1. CaPdO₃ (P6₃mc): SevenNet-0 (machine-learned potential) energy of formation -1.29 eV/atom
2. RhIr₂Al₄ (R3̄m): HSE06 energy of formation -1.07 eV/atom
3. Fe₅Ga (Cmmm), ε_biax = +1.6% in the (001) plane: HSE06 theoretical band gap 0.00 eV
4. BaIrTe (P-6m2): N12 (remark: doubtful) mean Fermi velocity 3.553 10⁵ m/s
5. YTiN2 (R-3m): r2SCAN resistivity times mean free path, ρλ (in the basal plane) 12.10 10⁻¹⁶ Ω m², resistivity times mean free path, ρλ (along c) 9.884 10⁻¹⁶ Ω m²
6. SrAu2Zn2 (I4/mmm): WC volume 20.9 Å³/atom
7. silver aluminum diselenide (P6₃/mmc): PET-MAD-S 1.6 (machine-learned potential) volume 23.2 Å³/atom; vs experimental value: AgAlSe2 (I-42d): volume 23.83 Å³/atom (diffraction)
8. Ga₃AlAs₄ (R3m): r2SCAN density 4.881 g/cm³, mean distance to the nearest neighbour 2.453 Å, lattice constant a 4.010 Å, lattice constant c 39.27 Å, mean distance from the As site to its 4 nearest neighbours 2.455 Å
9. Nb5Ru (P4/mmm), -0.8% uniaxial strain along [100]: rVV10 density of states within about 0.2 eV of the Fermi level 0.832 states/eV per atom, energy relative to the unstrained cell 0.675 meV/atom, uniaxial stress, positive in tension -1.343 GPa
10. MoNi₂Zn (P4/mmm): vdW-DF-cx lowest optical phonon at the zone centre (negative if imaginary) 154.1 cm⁻¹
11. IrCu₂Ga (P4/mmm): HSE06 elastic Debye temperature 358.6 K
12. VWMoRu (F-43m): PBEsol theoretical band gap 0.00 eV